Computed values

According to r2SCANh, BiRbTe$_{2}$ in R$\bar{3}$m has a V/N of 38.9 Å3/atom.
According to HSE06+D3, K3BP2 in C2/c has a V/N of 27.0 Å3/atom. In the lab, it shows a volume of 29.20 Å³/atom (diffraction).
According to r²SCAN, Ti6O2N in P-31m has a V/N of 12.1 Å3/atom.
According to r2SCAN+rVV10, PdTi$_{5}$ in Cmmm has a V/N of 16.4 Å3/atom.
At the HSE06 level, Ag$_{2}$CdSe$_{3}$SiTe in Cm shows a V/N of 27.3 Å3/atom.
At the r²SCAN level, Co4GaSe8 in F-43m shows a V/N of 19.5 Å3/atom.
At the LDA level, Ir$_{4}$Sc$_{3}$Zn in P4/mmm shows a V/N of 15.1 Å3/atom.
At the r²SCAN level, tantalum monoarsenide in I4$_{1}$md shows a V/N of 17.3 Å3/atom.
According to r²SCAN, O$_{2}$Ti$_{5}$ in C2/c has a V/N of 12.9 Å3/atom.
At the r2SCAN+rVV10 level, Bi$_{2}$CsTl$_{4}$ in Pnnm shows a V/N of 35.8 Å3/atom.
According to r2SCAN+rVV10, ORbTl in C2/m has a V/N of 24.8 Å3/atom.
At the optB86b-vdW level, GaAl16As15S48 in Cm shows a V/N of 21.7 Å3/atom.
At the HSE06+D3 level, SnS2 in P42/nmc shows a V/N of 24.8 Å3/atom.
According to r²SCAN, cubic CaZrO3 in Pm-3m (no spin) has a V/N of 13.9 Å3/atom. In experiments on CaZrO3 (Pm-3m), the volume is 12.99 Å³/atom (diffraction).
At the PBEsol level, Ba$_{6}$Ca$_{7}$ in R$\bar{3}$m shows a V/N of 50.6 Å3/atom.
At the r²SCAN level, Be$_{15}$MoO$_{16}$ in I$\bar{4}$2m shows a V/N of 7.3 Å3/atom.
At the r²SCAN level, DyCu4Be in P-6m2 shows a V/N of 13.9 Å3/atom.
At the r²SCAN level, Gd2BiN in P4/nmm shows a V/N of 24.2 Å3/atom.
According to r2SCAN+D4, Ta2NbTe6 in C2/m has a V/N of 27.1 Å3/atom.
At the r2SCANh level, OsSbTe in P21/c shows a V/N of 22.2 Å3/atom.
According to r²SCAN, GaHfMn$_{6}$Sn$_{5}$ in P$\bar{6}$m2 has a V/N of 18.0 Å3/atom.
At the r2SCAN+U level, Fe$_{2}$O$_{11}$V$_{3}$Zn in P$\bar{1}$ shows a V/N of 12.3 Å3/atom.
At the r²SCAN level, LaRe$_{2}$Si$_{2}$ in Imma shows a V/N of 18.5 Å3/atom. Experimentally, LaRe2Si2 (Imma) has a volume of 18.08 Å³/atom (diffraction).
According to r2SCAN+rVV10, Hf$_{3}$NZr in Cm has a V/N of 18.6 Å3/atom.